PdSe2 (palladium diselenide) (P21/c), +2% equibiaxial strain in (001) | optB88-vdW | softest optical mode frequency at q = 0 (negative if unstable) 55.67 1/cm
CdHg3S4 (R3m), at p = 0.5 GPa | DFT-HSE06 | theoretical bandgap energy 0.72 eV
CdF2I2Rb2 (I4/mmm), -1.5% equibiaxial strain in (001), other strain components zero | mBJ | theoretical minimum direct energy gap 4.188 eV
HfSnTiZr (P4mm) | r²SCAN+SOC | near-Fermi-level density of states (DOS, window half-width ≈ 0.2 eV) 1.262 states/eV per atom | ⟨vF⟩ 2.439 10⁵ m/s
LaY3O8 (Cm) | DFT-HSE06 | formation enthalpy -2.99 eV atom⁻¹
Ag2Ga3LiO6 (C2/m) | r²SCAN+D4 | softest optical mode frequency at q = 0 (negative if unstable) 85.69 1/cm | mean high-frequency relative permittivity 4.577 | zero-frequency electronic refractive index (directional average) 2.139
Cd5HgSe4Te2 (P3m1), +4.5% strain applied along the [11-20] axis | Stillinger-Weber (force field) | softest optical mode frequency at q = 0 (negative if unstable) 26.48 1/cm
BaBr6LaNa (P3) | DFT-PBEsol | mean atomic volume 29.5 Å³ per atom
ClKO2 (Cmcm) | DFT-r2SCAN (remark: without LO-TO splitting) | highest phonon wavenumber at q = 0 (without LO–TO splitting) 827 1/cm
NiPdSe6Tc (P312) | DFT-r2SCAN (remark: doubtful: it includes the strain energy of another functional's geometry) | formation enthalpy -0.23 eV atom⁻¹
Ga2AlPAs2 (P3m1), +1.5% biaxial strain in the (0001) plane, other dimensions held | GFN1-xTB (tight binding) | strain energy Es 4.691 meV per atom | average in-plane stress (tensile positive) 2.115 GPa
HfTeSe (C2/m), at 4 GPa | SCAN+rVV10 | mean atomic volume 25.2 Å³ per atom
RuIr3 (Pmmm) | PET-OMAD-S (machine-learned potential) | modulus of rigidity (Hill average) 259.3 GPa | Young's modulus E in the Hill approximation 631.3 GPa | ν (Hill average) 0.217 | polycrystalline P-wave velocity 5.948 km s⁻¹ | shear sound speed (polycrystalline) 3.575 km s⁻¹ | θD from the mean sound velocity 490.0 K
Cd4SSe3 (P3m1) | DFT-r2SCAN | formation enthalpy -0.77 eV atom⁻¹
C2SiZr (P63mc), -0.75% equibiaxial strain in (0001) | DFT-r2SCAN | theoretical minimum direct energy gap 1.137 eV
GeSi2Sn (P3m1) | vdW-DF-cx (remark: doubtful: it includes the strain energy of another functional's geometry) | formation enthalpy 0.11 eV atom⁻¹
KLi2P (R3m) | PBEsol+SOC | electron effective mass m* 0.20 mₑ
rhombohedral graphite (carbon), -2.4% equibiaxial strain in (0001) | GFN1-xTB (tight binding) | mean atomic volume 8.2 Å³ per atom [measured: unstrained C (R-3m): volume = 8.74 Å³/atom (diffraction)]
AuCNS (Pnnm) | DFT-r2SCAN | electron effective mass m* 0.81 mₑ
BaMgOSr2 (P4/mmm) | SevenNet-0 (machine-learned potential) | modulus of rigidity (Hill average) 13.90 GPa | Young's modulus E in the Hill approximation 36.43 GPa | highest Gamma-point phonon wavenumber of the calculated cell 167.8 1/cm | ν (Hill average) 0.310 | polycrystalline P-wave velocity 3.692 km s⁻¹ | shear sound speed (polycrystalline) 1.936 km s⁻¹
I6InK2Tl (R3) | MVS | theoretical bandgap energy 1.96 eV
B2 HfRh | DFT-r2SCAN | mean atomic volume 17.3 Å³ per atom [measured: volume = 16.80 Å³/atom (diffraction)]
HfPt8Zr3 (Immm) | DFT-HSE06 | formation enthalpy -1.19 eV atom⁻¹
CuLuSi (P63mc) | r²SCAN+SOC | mean atomic volume 17.0 Å³ per atom [measured: CuLuSi (P63/mmc): volume = 17.33 Å³/atom (diffraction)]
SnTi2S6 (C2/m), on the lattice of SnTi2Se6 | r²SCAN+rVV10 | theoretical bandgap energy 0.83 eV
ZrGeO4 (zirconium germanate) (I41md) | r²SCAN+rVV10 | electron effective mass m* 0.40 mₑ
Pt3SSe2Te3 (P3m1) | rVV10 | mean atomic volume 23.6 Å³ per atom
HfN2Zn (P3m1) | evGW0@r²SCAN | theoretical minimum direct energy gap 3.655 eV
Ag2LiP2Y (P-3m1) | DFT-PBEsol | softest optical mode frequency at q = 0 (negative if unstable) 69.21 1/cm
AlCa3N (Pm-3m), keeping the Ca3GaN lattice | r²SCAN+D3(BJ) | theoretical bandgap energy 0.00 eV
GeSbZn (P-3m1) | optPBE-vdW | mean atomic volume 28.2 Å³ per atom
CdInLiSe3 (Cm) | MACE-MPA-0 (machine-learned potential) | softest optical mode frequency at q = 0 (negative if unstable) 42.75 1/cm